Calculated properties

Q: What does MS2 give for Ba2B10O17 [P-1] (remark: it relaxed far from the starting structure)?
A: The volume is 10.8 Å³ per atom.
In experiments on Ba2B10O17 (P-1), the volume is 10.64 Å³/atom (296 K, diffraction).